Computed values

At the PET-OMat-S (machine-learned potential) level, NaAg2ScCl6 (R3) (remark: without LO-TO splitting) shows a top optical phonon of 269 cm⁻¹.
According to DFT-PBEsol, ordered Mg0.2Cd0.2Zn0.6S (R3m) (uniaxially strained by +2% along [1-100]) (remark: without LO-TO splitting) has a top optical phonon of 385 cm⁻¹.
According to SevenNet-0 (machine-learned potential), MgRuO4 (Pnc2) (+1.6% (001) biaxial strain) (remark: without LO-TO splitting) has a top optical phonon of 647 cm⁻¹.
At the DFT-PBEsol level, BaMgOPo (P6_3mc) (+1% (0001) biaxial strain) (remark: without LO-TO splitting) shows a top optical phonon of 615 cm⁻¹.
According to r2SCAN+D3(BJ), N (C2/c) (pressure: 8 GPa) (remark: without LO-TO splitting) has a top optical phonon of 2511 cm⁻¹. In the lab, N2 (Pa-3) at ambient pressure shows a highest zone-centre phonon of 2328 cm⁻¹ (Raman).
At the DFT-r2SCAN level, In3Ga4PAs6 (Cm) (remark: without LO-TO splitting) shows a top optical phonon of 344 cm⁻¹.
According to r2SCAN+D3(BJ), ScBiO2I2 (P4mm) (remark: without LO-TO splitting) has a top optical phonon of 494 cm⁻¹.
At the r2SCAN+D4 level, Sr2OPo (P4/nmm) (remark: without LO-TO splitting) shows a top optical phonon of 387 cm⁻¹.
According to DFT-r2SCAN, CaGe4O9 (C2) (remark: without LO-TO splitting) has a top optical phonon of 904 cm⁻¹.
According to DFT-r2SCAN, NiZrF6 (R-3) (remark: without LO-TO splitting) has a top optical phonon of 669 cm⁻¹.
At the MACE-MPA-0 (machine-learned potential) level, BeCu2Br4 (I-42m) (remark: without LO-TO splitting) shows a top optical phonon of 439 cm⁻¹.
According to DFT-PBEsol, Ti3Co2Ga (P4/mmm) (remark: without LO-TO splitting) has a top optical phonon of 286 cm⁻¹.
At the DFT-PBEsol level, ordered In0.4Al0.6As0.4Sb0.6 (Imm2) (remark: without LO-TO splitting) shows a top optical phonon of 336 cm⁻¹.
According to PET-OMAD-S (machine-learned potential), rhombohedral Sb ((10-10)-plane biaxial strain: +3%, cell clamped out of plane) (remark: without LO-TO splitting) has a top optical phonon of 141 cm⁻¹. Experiment gives unstrained Sb (R-3m) a highest zone-centre phonon of 150.8 cm⁻¹ (single crystal, 290 K, femtosecond pump-probe reflectivity).
According to DFT-PBEsol, AgTaO3 (C2/m) (+1.6% biaxial strain in the (010) plane) (remark: without LO-TO splitting) has a top optical phonon of 901 cm⁻¹.
At the PET-OMAD-S (machine-learned potential) level, BaMgAl (I4/mmm) (uniaxially strained by -2% along [110]) (remark: without LO-TO splitting) shows a top optical phonon of 295 cm⁻¹.
At the DFT-PBEsol level, BaCu4As2 (Cmmm) (pressure: 15 GPa) (remark: without LO-TO splitting) shows a top optical phonon of 302 cm⁻¹.
According to DFT-r2SCAN, ordered NbAs0.25P0.75 (C2) (-0.75% (001) biaxial strain) (remark: without LO-TO splitting) has a top optical phonon of 400 cm⁻¹.
According to PET-OMat-S (machine-learned potential), TiAg (Pmma) (remark: without LO-TO splitting) has a top optical phonon of 202 cm⁻¹.
According to DFT-PBEsol, Lu2RhNi3 (R-3m) (remark: without LO-TO splitting) has a top optical phonon of 296 cm⁻¹.
According to PET-OMAD-S (machine-learned potential), Zr2Ir2BiSb (P-4m2) (remark: without LO-TO splitting) has a top optical phonon of 220 cm⁻¹.
According to DFT-PBEsol, ScPtAs (F-43m) (remark: without LO-TO splitting) has a top optical phonon of 245 cm⁻¹.
According to MACE-MPA-0 (machine-learned potential), RbLiBr2 (Immm) (remark: without LO-TO splitting) has a top optical phonon of 332 cm⁻¹.
According to DFT-PBEsol, HfTiZnCu (P4mm) (remark: without LO-TO splitting) has a top optical phonon of 261 cm⁻¹.